DFT results

| compound | space group | case | experiment | functional | remark | result |
|---|---|---|---|---|---|---|
| tetragonal Sr2TaVO6 | I4/m | - | - | r2SCAN+U | - | maximum on-site magnetic moment 1.47 μ_B; μ0M 0.00 T; energy change from FM to the most stable non-FM ordering -32 meV per magnetic atom |
| rhombohedral TlAgO2 | R-3m | - | - | r²SCAN | - | ΔHf -0.55 eV/atom |
| tetragonal AgCuAl2Se4 | I-42m | - | - | r²SCAN | - | r2SCAN high-frequency relative permittivity 6.61 |
| Co2CuGe2 | Pnma | (101) surface | - | r²SCAN | - | workfunction 4.67 eV |
| ScGa3N4 | Cm | temperature: 300, mass of: Sc, mass: 88.9 | - | Boltzmann equation in r2SCAN, with Sc's mass set to 88.9 | - | share of κ_lat due to interband phonon tunnelling at 300 K (r2SCAN, Boltzmann equation, mass substitution on one element) 0.00 %; 4-phonon to total scattering rate ratio τ_4ph⁻¹/τ_tot⁻¹ for heat-carrying modes with one element's mass rescaled (phonon BTE, r2SCAN, 300 K) 4.0 %; κ-weighted median phonon MFP at 300 K with mass substitution on one element (Boltzmann transport, r2SCAN meta-GGA) 138.2 nm; BTE-calculated LTC along the a axis at 300 K using r2SCAN with one element assigned a different mass 65.65 W/mK; r2SCAN lattice thermal conductivity κ_lat in the b direction at 300 K from the Boltzmann transport equation with one element's mass altered 87.37 W/mK; r²SCAN Boltzmann transport lattice thermal conductivity κ_lat along c at 300 K with an artificial mass for one element 63.90 W/mK |
| orthorhombic NbNi3 | Pmmn | - | - | r²SCAN | - | ratio of the second-largest to the largest principal plasma energy 0.96; total solar absorptance of a smooth, flat surface 40 %; visible light transmittance of a film 10 nm thick 11.6 %; Q_LSP (−ε′/ε″) at 555 nm 0.00; reflectance at 555 nm 60 %; difference in %R between polarizations (λ = 555 nm) 8 points |
| Ho2Rh6B | Fm-3m | - | - | r²SCAN | - | mean atomic volume 14.9 Å3/atom |
| cubic FeBe5 | F-43m | - | - | r²SCAN | - | net magnetic moment μ 0.00 Bohr magnetons per atom |
| Ca2Nb2O7 | Fd-3m | - | - | TASK | - | calculated Eg^dir − Eg (TASK) 0.00 eV |
| tetragonal ordered PdIn0.5Al0.5 | P4/mmm | wavelength: 555, thickness: 200 | - | GGA-PBEsol | - | b* component in CIE L*a*b* color space 1; C* (CIE L*C*h) 3; total solar absorptance of a smooth, flat surface 34 %; visible light transmittance of a film 200 nm thick 0.00 %; spectral width of the hyperbolic region 0.00 eV; difference in %R between polarizations (λ = 555 nm) 15 points |
| tetragonal Zr3SiO8 | I-42m | - | - | HSE06 | - | ion-clamped dielectric constant 4.35; frequency of the softest optical mode at the Brillouin-zone center 128 cm^-1; maximum phonon frequency ω_max at Γ (with NAC) 938 cm^-1 |
| monoclinic Pd3AgBi | P2_1/m | (20-1) facet | - | GGA-PBEsol | - | surface formation energy 1.05 J m-2 |
| NaAlSe2 | I4/mcm | start: r²SCAN | - | G0W0@r2SCAN | - | minimum over k of Ec(k) − Ev(k) in r2SCAN-based G0W0 4.30 eV; minimum direct gap minus fundamental gap from G0W0 on top of r2SCAN 0.30 eV |
| trigonal MgZnSeS | P3m1 | - | - | Boltzmann equation in r2SCAN+rVV10 | - | proportion of κL due to wave-like phonon tunnelling at 300 K (Boltzmann equation, r2SCAN) 0.44 %; highest-to-lowest directional ratio of lattice thermal conductivity κl at 300 K obtained by solving the BTE with r2SCAN force constants 1.39; lattice thermal conductivity along the least conductive direction at 300 K (BTE, r2SCAN) 13.65 W/mK; mean ratio of phonon line width to phonon frequency at 300 K (DFT-BTE, r2SCAN) 1.02 %; lattice thermal conductivity (κxx + κyy + κzz)/3 at 300 K (r2SCAN, BTE) 17.15 W/mK |
| Sm-type Tb | - | (01-15) facet | - | r2SCAN+rVV10 | - | surface formation energy 1.18 J m-2 |
| half-Heusler TiFeSb | - | - | - | r2SCAN, quasi-harmonic to first order | - | average linear CTE at 300 K (r2SCAN) 10.05 ppm/K; r2SCAN average linear TEC in the range 300–1000 K 10.6 ppm/K; average Grüneisen parameter at 300 K (r2SCAN) 1.37; r2SCAN thermal pressure coefficient at 300 K 2.98 MPa/K |
| 4H-SnSe2 | P6_3mc | - | SnSe2 (CdI2 type (C6), P-3m1): band gap 1.0 eV (indirect) | an optimally tuned hybrid with spin-orbit coupling | - | calculated bandgap energy 0.81 eV |
| rhombohedral S | R-3 | - | - | a fit to the RPA's screening (on r2SCAN's bands) | - | inverse screening radius 1.27 Å⁻¹ |
| chalcopyrite AgGaS2 | I-42d | - | electronic permittivity 5.7 (optical reflectivity) | HSEsol | - | ion-clamped dielectric constant 5.93; frequency of the softest optical mode at the Brillouin-zone center 40 cm^-1; maximum phonon frequency ω_max at Γ (with NAC) 405 cm^-1 |
| monoclinic Cd3(PO4)2 | P2_1/c | - | - | r2SCAN+rVV10 | - | bulk modulus B0 87 GPa |
| crednerite CuMnO2 | - | - | - | r2SCAN+U with independent particles and r2SCAN+U's gap, where absorption reaches 1 per μm | by direct transitions alone, 0.30 eV above the indirect gap | optical absorption edge taken at α = 1 μm⁻¹ 1.44 eV |
| sulvanite Cu3NbSe4 | - | - | - | ensemble Monte Carlo (on r2SCAN's valleys corrected by HSE06) | - | electron peak velocity v_peak 0.35 10⁷ cm/s; electric field to reach 90% of the maximum electron drift velocity 57 kV/cm; longitudinal electron mobility (∥ E, Monte Carlo) 99 cm² V⁻¹ s⁻¹; average electron energy at 20 kV/cm 0.047 eV; average electron velocity over the first 50 nm at 20 kV/cm 0.16 10⁷ cm/s; electron vd (20 kV/cm) 0.168 10⁷ cm/s |
| ZrCoGe | Pnma | (101) surface | - | r²SCAN | - | surface formation energy 1.71 J m-2 |
| NaSrCu | Cmcm | - | - | r2SCAN, at 300 K with vibrations | - | mean atomic volume at T = 300 K (r²SCAN, lattice vibrations included) 33.07 Å3/atom |